{"compound": "Hf₂SnS₂Se₄", "space_group": "P3m1, trigonal", "method": "r2SCAN+D3(BJ)", "a-axis length [Å]": 3.731, "c-axis lattice parameter [Å]": 18.34}
{"compound": "HfTi2Sb", "space_group": "P21/m", "method": "DFT-r2SCAN", "a-axis length [Å]": 3.937, "b lattice parameter [Å]": 3.941, "c-axis lattice parameter [Å]": 10.24, "density [g/cc]": 8.434, "average nearest-neighbour interatomic distance [Å]": 2.840, "mean bond length at the Sb site for 9-fold coordination [Å]": 2.897}
{"compound": "ZrNbO₄F", "space_group": "P222₁, orthorhombic", "system": "tantalum at the zirconium position, 1 in 4", "method": "DFT-r2SCAN", "a-axis length [Å]": 4.112, "b lattice parameter [Å]": 6.199, "c-axis lattice parameter [Å]": 7.242, "average of the 7 shortest interatomic distances from the doping site [Å]": 2.081, "relative variation of the volume per atom [%]": -1.075}
{"compound": "Li₂InGaSe₄", "space_group": "I-4, tetragonal", "system": "silicon at the gallium position, 1 in 5", "method": "DFT-r2SCAN", "a-axis length [Å]": 5.930, "c-axis lattice parameter [Å]": 11.37, "average of the 4 shortest interatomic distances from the doping site [Å]": 2.305, "relative variation of the volume per atom [%]": 0.677}
{"compound": "SrZnC₂N₄", "space_group": "P2₁/m, monoclinic", "system": "aluminum at the carbon position (site 1 of 2), 1 in 8", "method": "DFT-r2SCAN", "a-axis length [Å]": 3.578, "b lattice parameter [Å]": 6.376, "c-axis lattice parameter [Å]": 10.44, "average of the 2 shortest interatomic distances from the doping site [Å]": 1.713, "relative variation of the volume per atom [%]": 2.365}
{"compound": "Sn₃Ge₅Se₅Te₃", "space_group": "Cm, monoclinic", "method": "r2SCAN+rVV10", "a-axis length [Å]": 9.322, "b lattice parameter [Å]": 8.082, "c-axis lattice parameter [Å]": 12.31}
{"compound": "Co3Pd4Ni", "space_group": "P-6m2", "method": "DFT-PBEsol", "a-axis length [Å]": 2.647, "c-axis lattice parameter [Å]": 16.81}
{"compound": "In₆As₅Sb", "space_group": "P-4m2, tetragonal", "system": "zinc at the indium position (site 3 of 3), 8.33% Zn", "method": "DFT-r2SCAN", "a-axis length [Å]": 4.338, "c-axis lattice parameter [Å]": 18.47, "average of the 4 shortest interatomic distances from the doping site [Å]": 2.487, "relative variation of the volume per atom [%]": -2.111}
{"compound": "ramsdellite TiO2", "space_group": "Pnma", "system": "Ni substituting for Ti, 1 in 8", "method": "DFT-HSE06", "a-axis length [Å]": 9.371, "b lattice parameter [Å]": 2.939, "c-axis lattice parameter [Å]": 4.845, "average of the 6 shortest interatomic distances from the doping site [Å]": 1.880, "relative variation of the volume per atom [%]": -2.064}
{"compound": "β-NbPt₃", "method": "DFT-r2SCAN", "a-axis length [Å]": 4.894, "b lattice parameter [Å]": 5.570, "c-axis lattice parameter [Å]": 9.342, "lattice parameter β (conventional cell) [°]": 100.7, "experiment": "b = 5.537 Å (on the paper's own axes)"}
{"compound": "SrAl₂O₄", "space_group": "P6₃, hexagonal", "system": "fluorine at the oxygen position (site 2 of 4), 1 in 24", "method": "DFT-PBEsol", "a-axis length [Å]": 8.952, "c-axis lattice parameter [Å]": 8.432, "average of the 2 shortest interatomic distances from the doping site [Å]": 1.856, "relative variation of the volume per atom [%]": 1.630}
{"compound": "Ba₂ZrRhO₆", "space_group": "Fm-3m, cubic", "system": "scandium at the zirconium position, 1 in 4", "method": "DFT-r2SCAN", "a-axis length [Å]": 8.176, "average of the 6 shortest interatomic distances from the doping site [Å]": 2.109, "relative variation of the volume per atom [%]": -0.446}
{"compound": "Zr4BN2", "space_group": "Cmcm", "system": "O substituting for N, 1 in 12", "method": "DFT-r2SCAN", "a-axis length [Å]": 3.325, "b lattice parameter [Å]": 10.73, "c-axis lattice parameter [Å]": 11.17, "average of the 6 shortest interatomic distances from the doping site [Å]": 2.317, "relative variation of the volume per atom [%]": -0.116}
{"compound": "Ca3Cu4Si2", "space_group": "C2/m", "method": "DFT-r2SCAN", "a-axis length [Å]": 10.84, "b lattice parameter [Å]": 4.052, "c-axis lattice parameter [Å]": 8.578}
{"compound": "Ta₂Pd", "space_group": "Fmmm, orthorhombic", "system": "molybdenum at the tantalum position, 1 in 18", "method": "DFT-r2SCAN", "a-axis length [Å]": 3.615, "b lattice parameter [Å]": 4.286, "c-axis lattice parameter [Å]": 12.89, "average of the 12 shortest interatomic distances from the doping site [Å]": 2.876, "relative variation of the volume per atom [%]": -0.534}
{"compound": "Sc₂C", "space_group": "P-3m1, trigonal", "system": "germanium at the carbon position, 25% Ge", "method": "DFT-r2SCAN", "a-axis length [Å]": 3.481, "c-axis lattice parameter [Å]": 5.708, "average of the 6 shortest interatomic distances from the doping site [Å]": 2.572, "relative variation of the volume per atom [%]": 10.67}